DFT results

compound; space group; case; functional; remark; result; lab value
SmCu3Fe4O12; Im-3; -; r2SCAN; -; mean atomic volume 9.7 Å^3/atom; volume 9.88 Å³/atom (300 K, diffraction)
Na8TbPaMo8O32; I-4; -; r2SCAN; -; mean atomic volume 14.9 Å^3/atom; -
(1 1 0)-oriented ordered Hf0.5Zr0.5C surface; P4/mmm; -; r2SCAN; -; workfunction 4.14 eV; -
Ti2CrPd; P4/mmm; -; r2SCAN; -; net magnetic moment μ 0.08 μB/atom; -
LiCu2Sn; P63/mmc; face: (1 0 0); r2SCAN; -; (100) surface energy (lowest-energy termination) 0.81 J/m²; -
Hf3Zr2Ge3; Cmcm; -; r2SCAN; -; "D_calc 10.06 g/cm³; energy above the convex hull of competing phases 13 meV per atom; atomization energy per atom 6.06 eV atom⁻¹; density of states at the Fermi energy 0.43 per eV per atom"; -
BaAg3Te3; P63/m; (21-30) surface; r2SCAN; -; surface energy per unit area 0.30 J/m²; -
chalcopyrite MgSnAs2; -; -; vdW-DF3-opt2; -; calculated energy band gap 0.40 eV; -
(0 2 1)-oriented LuPdGa2 surface; Cmcm; -; r2SCAN; -; workfunction 3.75 eV; -
Co6AlGe; P4/mmm; -; r2SCAN; -; "shear modulus of elasticity 96 GPa; elastic modulus 248 GPa"; -
Zn2TaN3; Cmc21; -; HSE06+D3; -; mean atomic volume 12.3 Å^3/atom; -
SrCaGe; Pnma; -; G0W0 from r2SCAN (with r2SCAN's spin-orbit coupling added); -; "calculated minimum direct band gap (G0W0+SOC) 1.01 eV; calculated difference between the direct and fundamental band gaps (G0W0+SOC) 0.02 eV"; -
LaZnC; C2/m; -; r2SCAN; -; "elongation of the equilibrium morphology 1.12; equilibrium morphology flatness 1.062; dominant facet family's share of the equilibrium crystal shape (ECS) area 57 %; ⟨γ⟩_Wulff 0.82 J/m²; formation energy of a 5 nm nanoparticle -0.191 eV atom⁻¹; Wadell sphericity of the Wulff polyhedron 0.87"; -
SrNi2Ga2; Fddd; -; a learned potential, on slabs that it relaxed and DFT didn't; -; "weighted surface energy ⟨γ⟩ from the Wulff construction (slabs optimised with an ML potential, not with DFT) 1.12 J/m²; Wulff area fraction of the main facet family from slabs relaxed with a machine-learning potential but not with DFT 40 %; equilibrium morphology flatness from MLFF-optimised slabs without DFT re-optimisation 1.287; equilibrium morphology elongation (slabs optimised with an ML potential, not with DFT) 1.13; Wulff particle sphericity Ψ (surface slabs relaxed by a machine-learning force field, not DFT) 0.95"; -
Ag17CuIn9Al9O36; P3m1; -; r2SCANh; -; mean atomic volume 12.7 Å^3/atom; -
(0 0 1)-oriented Hf4TaN4 surface; I4/m; -; r2SCAN; on (001), with the saddle 1.91 eV below the gas; r2SCAN E_act for surface dissociation of N2 (gas-phase initial state) 0.00 eV; -